DFT results

Q: What does PBE+D3(BJ) give for a sheet of Zn2PBr (R3m) (3 layers) (remark: doubtful)?
A: The electron work function is 4.1 eV.

Task: estimate the PBE result for the rutile GeO2 (1 1 0) surface (15.9 Å thick layer).
Answer: surface formation energy 0.8 J/m²

Q: What does PBE+D3(BJ) give for the BeF2 (10-11) surface (P6222) (13.3 Å thick layer) (remark: doubtful: it includes the strain energy of another functional's geometry)?
A: The surface formation energy is 0.7 J/m².

Task: estimate the PBE result for AgCLiO3 (P21).
Answer: calculated Eg 2.0 eV

Q: What does r²SCAN+D3(BJ) give for the (001) surface of α-cristobalite-like CO2 (P41212) (4.2 Å film)?
A: The ionization potential is 9.4 eV.

Task: estimate the SevenNet-l3i5 (machine-learned potential) result for HfO8TiV2 (Pm).
Answer: bulk elastic modulus 99 GPa

Task: estimate the PBE result for the (110) surface of NbRu2Al (P4/mmm) (8.7 Å film).
Answer: calculated Eg 0.0 eV

Q: What does PBEsol give for the (110) surface of zinc-blende GaBi (F-43m) (11.2 Å film)?
A: The electron work function is 4.1 eV.

Task: estimate the PBE result for the (001) surface of orthorhombic NiGe (Pnma) (8.5 Å film) (remark: doubtful: it includes the strain energy of another functional's geometry).
Answer: surface formation energy 1.4 J/m²

Task: estimate the PBE result for zinc-blende InP.
Answer: calculated Eg 0.4 eV
Experimentally, it has a band gap of 1.34 eV (cubic, 293 K).

Q: What does r²SCAN+D3(BJ) give for a 2D sheet of InTe (R3m) (3-layer slab) (remark: doubtful)?
A: The ionization potential is 5.2 eV.

Q: What does HSE06@PBE give for CuPt-ordered Ga2PAs (R3m)?
A: The calculated Eg is 1.5 eV.
In experiments on Ga2PAs (alloy, F-43m), the band gap is 2.0 eV (300 K).